First-principles data

We ran WC on Ru (elemental ruthenium) (R-3m) and found that its density of states within about 0.2 eV of the Fermi level is 0.865 states/eV per atom and its mean Fermi velocity is 5.412 10⁵ m/s.
We ran r2SCAN+SOC on the intermetallic Ti<sub>4</sub>InGa(100) surface (C2/m) (film 13.5 angstroms in thickness) and found that its density of states within about 0.2 eV of the Fermi level is 1.191 states/eV per atom.
When Mn at the Si position (MnSi) (site 5 of 8) in Si<sub>8</sub>Ge<sub>5</sub>Sn<sub>3</sub> (P3m1) (on 1 of 24 sublattice sites) is calculated with r2SCAN (remark: doubtful: the moment doesn't fit the electron count, so bands are partly filled on this k-mesh), the net spin moment of the cell is 3.5 μB and the largest spin moment on one atom is 3.740 μB.
We ran vdW-DF-cx on the (001) surface of Zr2CoGe (P21/m) (13.7 Å film) and found that its calculated band gap is 0.0 eV.
We ran r2SCAN on a neutral K vacancy (VK) in potassium sodium gold arsenide KNa<sub>2</sub>Au<sub>3</sub>As<sub>2</sub> (R-3m) (32-atom simulation cell) and found that its mean outward shift of the defect site's first shell of neighbours is -0.111 Å and its largest shift of a host atom is 0.419 Å.
We ran r2SCAN on the In<sub>2</sub>PAs(100) surface (Pca2<sub>1</sub>) (film 10.9 angstroms in thickness) and found that its electron affinity is 4.3 eV.
We ran vdW-DF3-opt2 on the intermetallic VMo(110) surface (Pm-3m) (film 12.9 angstroms in thickness) and found that its density of states within about 0.2 eV of the Fermi level is 0.897 states/eV per atom.
When the Ca<sub>2</sub>PN<sub>3</sub>(001) surface (Cmce) (film 11.2 angstroms in thickness) is calculated with HISS, the calculated band gap is 3.9 eV.
When the intermetallic Ta<sub>6</sub>Cr<sub>5</sub>Mn(001) surface (Immm) (film 6.5 angstroms in thickness) is calculated with rMS-RPBEl (remark: doubtful), the spin polarisation near the Fermi level is -27.21 %.
We ran r2SCAN on Si at the Be position (SiBe) in BeO (beryllium monoxide) (P4<sub>2</sub>/mnm) (on 1 of 16 sublattice sites) and found that its median energy of the optical transitions is 13.48 eV.
When a slab cut parallel to the (100) plane of tin telluride SnTe<sub>5</sub> (~11 Å thick, outermost Te replaced by Se) is calculated with HSEsol+SOC, the density of states within about 0.2 eV of the Fermi level is 0.420 states/eV per atom.
When the (100) surface of WTaAs3 (C2/m) (16.6 Å film) is calculated with PET-MAD-S 1.6 (machine-learned potential), the surface energy is 0.7 J/m².
We ran PBEsol on the rubidium potassium gold phosphide RbKAuP (Amm2) and found that its calculated widest gap near the Fermi level is 0.765 eV and its calculated gap between filled and empty levels is 0.765 eV.
When Zr<sub>3</sub>Pd<sub>3</sub>GeSi<sub>2</sub> (Imm2) is calculated with WC, the hole mass (harmonic mean over directions) is 0.574 m_e.
We ran r2SCAN on a neutral S antisite on the Si site (SSi) in Ba<sub>2</sub>SiS<sub>4</sub> (barium orthothiosilicate) (Ama2) (28-site supercell, all Δμ = 0 relative to the elemental phases) and found that its formation energy is 4.5 eV.
When intermetallic FeCo<sub>2</sub>Ga<sub>4</sub> (I4/mmm) is calculated with PBEsol, the magnetic moment is 0.0 μB per atom.
When MgAl<sub>2</sub>SeS<sub>3</sub> (Cm) is calculated with HSE06, the density is 2.647 g/cm³, the mean distance to the nearest neighbour is 2.311 Å, the lattice constant a is 7.365 Å, the lattice constant b is 7.458 Å, the lattice constant c is 6.811 Å and the β of the conventional cell is 121.8 °.
When the sodium lithium beryllium antimonide NaLi<sub>3</sub>Be<sub>4</sub>Sb<sub>4</sub> (I4mm) is calculated with r2SCAN, the formation energy is -0.3 eV per atom.
We ran HSE12s on the intermetallic Y<sub>2</sub>RuCo(110) surface (Fm-3m) (film 7.1 angstroms in thickness) (remark: doubtful) and found that its work function is 3.5 eV.
When P substituting for C (next to 3 Mo and 1 Si) in MoSi2C3 (P63mc) (1 in 24) is calculated with OFR2, the density of states within about 0.4 eV of the Fermi level is 0.318 states/eV per atom.
When the neutral S self-interstitial (S<sub>i</sub>) in 2H-chromium disulfide (24-atom simulation cell) is calculated with PBEsol+DMFT, the largest lasting moment of a d shell in the paramagnet is 0.103 μB and the largest instantaneous moment of a d shell is 1.922 μB.
We ran r2SCAN on the cesium selenide Cs<sub>2</sub>Se<sub>3</sub> (Cmc2<sub>1</sub>) and found that its density is 4.265 g/cm³, its mean distance to the nearest neighbour is 2.868 Å, its lattice constant a is 8.051 Å, its lattice constant b is 11.64 Å, its lattice constant c is 8.357 Å and its mean distance from Se to its nearest neighbour is 2.380 Å. As measured, it has a = 8.015, b = 11.406, c = 8.282 Å (diffraction, on the paper's own axes).
When Pd at the Au position (PdAu) (next to 2 Al, 7 Au and 1 Sr) in intermetallic SrAu<sub>10</sub>Al<sub>2</sub> (P-1) (on 1 of 20 sublattice sites) is calculated with MGGAC, the density of states within about 0.4 eV of the Fermi level is 0.256 states/eV per atom.
When Zn at the Ge position (ZnGe) in LaRh<sub>6</sub>Ge<sub>3</sub>As (P-6m2) (on 1 of 9 sublattice sites) is calculated with r2SCAN (remark: doubtful), the substitution energy is 0.9 eV.